Calculated properties

ZnCdMg2O4 (R-3m, rhombohedral) | HSE06 | calculated band gap Eg: 3.4 eV
Cu2Mg2Sr3As4 (P-3m1, trigonal) | r2SCAN (remark: without LO-TO splitting) | highest Γ-point phonon frequency: 290 cm⁻¹
Mg2Cd3STe4 (R3m, rhombohedral) | HSE06 | calculated Eg (direct): 1.313 eV | hole conductivity effective mass (directional harmonic mean): 0.345 m_0
Heusler FeCo2Ge (Fm-3m), -1.2% uniaxial strain along [110] | r²SCAN+SOC | net magnetization: 1.5 μB/atom; vs lab value: unstrained FeCo2Ge (full-Heusler, Fm-3m): saturation moment per atom 1.385 μB
RbPTe3 (Immm, orthorhombic) | LDA (remark: doubtful: it includes the strain energy of another functional's geometry) | heat of formation: -0.2 eV atom⁻¹
rock-salt MgSe (Fm-3m), +3.6% uniaxial strain along [001] | LDA (VWN) | calculated Eg (direct): 2.053 eV; vs lab value: unstrained MgSe (zinc blende, F-43m): band gap 4.05 eV (300 K)
SrBaGe (F-43m, cubic), fixed BaSrSi cell | HSE06 | calculated Eg (direct): 0.561 eV
HfZrO (P3m1) | r2SCAN | cell volume per atom: 16 Å3/atom
Sn2AgSc (P4/mmm, tetragonal) | LDA (remark: doubtful: it includes the strain energy of another functional's geometry) | heat of formation: -0.4 eV atom⁻¹
Al6WMoTi4 (C2/m, monoclinic) | HSE06 | electronic density of states near the Fermi level (within about 0.4 eV): 0.480 states/eV per atom | GH: 62.41 GPa | Hill-averaged Young's modulus: 163.4 GPa | ω_max(Γ) of the simulation cell: 357.0 cm⁻¹ | alloy formation enthalpy from the Cmmm parent compounds Ti2MoAl3 and Ti2WAl3: 0.277 meV/atom | Poisson's ratio (Voigt–Reuss–Hill average): 0.309
Ti3Ir2Ga3 (P-62m) | PBEsol+DMFT | long-time d-shell moment in the paramagnet (maximum over sites): 0.070 μB | maximum equal-time d-shell moment: 1.576 μB | QP mass enhancement: 1.111
Na2K2SiO4 (C2/m, monoclinic) | HSE06 | cell volume per atom: 14 Å3/atom